orthorhombic TaWSi$_{4}$ in No. 22 by DFT (r2SCAN) => net spin moment 0.0 μ_B/atom
Ca3AuN in Pm-3m by DFT (PBE) => atomic volume 23 Å^3/atom [observed: volume 22.42 Å³/atom (diffraction)]